crystal & space group & functional & remark & result & observed \\
\hline
Cu$_{2}$O (cuprous oxide) & Pn$\bar{3}$m, cubic & AM05 & - & calculated smallest direct gap 0.490 eV & band gap 2.1 eV (298 K) \\
YNi5 & P6/mmm & DFT-LDA & doubtful & volume 12.6 Å³ per atom & volume 13.58 Å³/atom (diffraction) \\
Nb$_{2}$O$_{5}$ (niobium pentoxide) & Pbam, orthorhombic & HSEsol & - & calculated band gap 3.97 eV & Nb2O5 (phase not stated): band gap 3.4 eV (n-type) \\
Cd2Mg2ZnTe5 & R3m & SevenNet-0 (machine-learned potential) & without LO-TO splitting & highest zone-center phonon 253 cm⁻¹ & - \\